Calculated properties

| Crystal | Symmetry | Case | Method | V/N [Å³/atom] | measured |
|---|---|---|---|---|---|
| Au2 Cu1 Zn1 | P4/mmm | - | SOGGA | 15 | - |
| WC-type ZrTe | - | uniaxially strained by -1.5% along [11-20] | DFT (PBEsol) | 23 | unstrained ZrTe (P-6m2): volume = 23.63 Å³/atom (diffraction) |
| Ni1 W1 | Pmma | - | MS-PBEl | 13 | - |
| Co2 Ge1 In2 | P-3m1 | - | SevenNet-0 (machine-learned potential) | 16 | - |
| Ba1 Mg2 O8 P2 | P-3 | - | HSE06 hybrid DFT | 15 | - |
| NiTi martensite | - | uniaxially strained by +1% along [100] | PET-OMAD-S (machine-learned potential) | 13 | unstrained NiTi (P21/m): volume = 13.64 Å³/atom (diffraction) |
| Mg2IrSi2 | P4/mbm | - | DFT (PBEsol) | 16 | - |
| F2 H4 K1 Na5 | Cm | - | DFT (PBEsol) | 14 | - |
| Cs1 Rb1 S1 | F-43m | - | PET-MAD-S 1.6 (machine-learned potential) | 42 | - |
| In3Al2Sb2As3 | R3m | -1% uniaxial strain along [1-100] | PET-MAD-S 1.6 (machine-learned potential) | 29 | - |
| C3 Mo1 Zr2 | P3m1 | - | r2SCAN meta-GGA | 15 | - |
| Au3 Nb1 Te4 | P-43m | - | r2SCAN meta-GGA | 31 | - |
| CuAl5 | P-3m1 | - | r2SCAN meta-GGA | 15 | - |
| InGa2PAs2 | I-4m2 | - | PBEsol+D3 | 24 | - |
| Cr3Si-type V$_{3}$Pt | - | uniaxially strained by +1.5% along [110] | r2SCAN meta-GGA | 14 | unstrained V3Pt (Pm-3n): volume = 13.95 Å³/atom (diffraction) |
| ScHfMo4 | F-43m | - | optB88-vdW | 18 | - |
| Bi1 Cu1 In2 Sn1 | P3m1 | - | r2SCAN meta-GGA | 26 | - |
| Ge1 O3 Zn1 | Amm2 | - | PET-OMat-S+D3(BJ) (machine-learned potential) | 15 | - |
| Hf1 N2 Zr1 | P6$_{3}$/mmc | - | DFT-LDA | 11 | - |
| In1 Pd1 | Pm-3m | uniaxially strained by +0.75% along [111] | LDA+SOC | 17 | - |
| KLaTe2 | R-3m | - | DFT-LDA | 36 | volume = 38.36 Å³/atom (diffraction) |
| N2 Ti1 Y1 | C2/m | - | DFT (PBEsol) | 11 | - |
| WC-type NbN | - | uniaxially strained by -3% along [11-20] | DFT (PBEsol) | 10 | unstrained NbN (P-6m2): volume = 10.44 Å³/atom (diffraction) |
| Na2GeBr3Cl | Amm2 | - | DFT-LDA | 26 | - |
| B2 VRu | - | - | r2SCAN meta-GGA | 13 | volume = 13.37 Å³/atom (diffraction) |
| Cs2LiInCl6 | P-3m1 | - | DFT (PBEsol) | 28 | Cs2LiInCl6 (R-3m): volume = 28.02 Å³/atom (diffraction) |
| Au1 Cu1 Zr2 | P4/mmm | - | DFT (PBEsol) | 18 | - |
| HfNb2Mo3 | Cmmm | - | DFT (PBEsol) | 17 | - |
| Rh6 Ta1 W1 | P-6m2 | - | r2SCAN meta-GGA | 14 | - |
| Pb4 S1 Se2 Te1 | R3m | - | DFT (PBEsol) | 29 | - |
| Be2 Pb1 Te4 Zn1 | P3m1 | - | HISS+SOC | 29 | - |
| Mg1 Se2 | Pnnm | - | PET-OMAD-S (machine-learned potential) | 23 | - |